Calculated properties

* rhombohedral Bi2PbSnO6 (#148): LDA (remark: doubtful) mh* (harmonic average over directions) 1.108 m_e
* orthorhombic CuCdPI (#25), at 1 gigapascals: r2SCAN atomic volume 26 Å³ per atom
* rhombohedral Zn2SnGeO6 (#146), ε_biax = -0.8% in the (0001) plane: PBEsol average electron effective mass 0.21 m_e
* rhombohedral Pb3MgSe4 (#166): PBE density ρ 7.202 g/cm^3, mean distance to the closest neighbouring atom 2.992 angstrom, lattice parameter along the a axis 4.264 angstrom, c lattice constant 42.25 angstrom, ⟨dNN⟩ (Mg site, 6-fold coordination) 2.851 angstrom
* hexagonal WMoS4 (#187), (0001) biaxial strain, ε∥ = +3%, ε⊥ = 0: GW (G0W0@PBE) computed band gap 1.0 eV; vs experimental value: unstrained WMoS4 (alloy, P63/mmc): band gap = 1.4 eV (photoluminescence at ambient conditions)
* monoclinic ScTaSb2Cl2 (#10): r²SCAN+D3(BJ) N(E) within ~0.2 eV of EF 0.395 states/eV per atom
* BeZnS2 (P3m1): r²SCAN+D3(BJ) ΔEf -1.1 eV atom⁻¹
* HfV3N4 (Cmmm): PBEsol atomic volume 9 Å³ per atom
* orthorhombic ScInN2 (#25), ε_biax = -0.75% in the (001) plane: PBEsol strain energy Es 1.859 meV/atom, mean in-plane normal stress in the tension-positive convention -3.136 GPa
* Ge3Si5 (Cmm2), +1.6% uniaxial strain along [010], other dimensions held: GW (G0W0@PBEsol) computed Eg (direct) 0.745 eV
* tetragonal Sr3HfTi2O9 (#123), ε_biax = +1.6% in the (110) plane: PBEsol strain energy Es 6.619 meV/atom, mean in-plane normal stress in the tension-positive convention 5.403 GPa
* Al2BN3, atomically thin sheet, -1% in-plane biaxial strain: PET-MAD-S 1.6 (machine-learned potential) (remark: without LO-TO splitting) highest-frequency Γ mode without LO–TO splitting 1223 cm^-1
* tetragonal AgCuSn (#139): r2SCAN N(E) within ~0.2 eV of EF 0.321 states/eV per atom
* V2S3Se, sheet, +1% biaxial strain in its plane: r2SCAN mean distance to the closest neighbouring atom 2.389 angstrom, z_max − z_min of the atomic positions 3.109 angstrom, minimum first-shell coordination distance d_min of V 2.362 angstrom, longest V–neighbour distance in the first coordination sphere 2.509 angstrom
* CaCu5-type YNi5: PBEsol magnetization M 0.2 μ_B/atom
* orthorhombic tridymite (SiO2) (C2221), -0.8% uniaxial strain along [100]: SevenNet-l3i5+D3(BJ) (machine-learned potential) strain energy Es 0.169 meV/atom, σ (uniaxial, tension positive) -0.473 GPa
* trigonal PbCdSb4O12 (#162): rSCAN computed band gap 2.3 eV
* orthorhombic NbSi4C5 (#44): PBE N(E) within ~0.2 eV of EF 0.214 states/eV per atom
* orthorhombic Ti2TaVSi4 (#47), uniaxial strain ∥ [100]: +1.2%: PET-OMat-S (machine-learned potential) strain energy Es 0.916 meV/atom, σ (uniaxial, tension positive) 1.678 GPa
* trigonal In3GaSe3S (#156): PBE+D3(BJ) bulk modulus K 29 GPa
* zinc-blende InP (F-43m), +1.2% shear strain between [110] and [001]: PBEsol computed Eg (direct) 0.550 eV; vs experimental value: unstrained InP (F-43m): band gap = 1.35 eV (300 K)
* 2H-WTe2, ε_biax = +0.8% in the (0001) plane: HSE06@PBE computed band gap 1.2 eV; vs experimental value: WTe2 (1T', 6-layer polytype): band gap = 0.06 eV (quantum spin Hall monolayer on bilayer graphene/6H-SiC, ARPES)
* hexagonal Ni3Sb (#194), (0001) biaxial strain, ε∥ = +1.5%, ε⊥ = 0: WC N(E) within ~0.2 eV of EF 0.838 states/eV per atom
* monoclinic Cd5S4Se (#8), ε_biax = +1% in the (010) plane: PET-OMAD-S (machine-learned potential) strain energy Es 1.369 meV/atom, mean in-plane normal stress in the tension-positive convention 0.852 GPa
* cubic Li2MgPb (#225), fixed Li2CdPb cell: PBE N(E) within ~0.2 eV of EF 0.269 states/eV per atom, Fermi velocity averaged over the Fermi surface 8.388 10⁵ m/s, Drude plasma energy ħω_p averaged over directions 5.038 eV, directionally averaged resistivity–mean free path product 17.62 10⁻¹⁶ Ω m²
* LaMg2Al3 (P6/mmm): MACE-MPA-0 (machine-learned potential) bulk modulus K 57 GPa
* hexagonal SbVTe4 (#187): r2SCAN magnetization M 0.2 μ_B/atom
* monoclinic Sc2TaNbO8 (#5): PBEsol ΔEf -3.2 eV atom⁻¹
* Hf3S4Se2, atomically thin sheet, in-plane uniaxial ε = -1%, ⊥ shortest lattice translation: PBE ionization energy 6.0 eV
* HfSSe, atomically thin sheet, +1.6% in-plane biaxial strain: PBE strain energy Es 5.512 meV/atom, mean normal membrane stress (tension positive) 1.353 N/m
* tetragonal CaCo2Ge2 (#139): PBEsol density ρ 6.432 g/cm^3, mean distance to the closest neighbouring atom 2.459 angstrom, lattice parameter along the a axis 3.916 angstrom, c lattice constant 10.21 angstrom, ⟨dNN⟩ (Ca site, 16-fold coordination) 3.146 angstrom; vs experimental value: a = 4, c = 10.33 Å
* Al2CTe (R3m): PET-OMat-S (machine-learned potential) atomic volume 19 Å³ per atom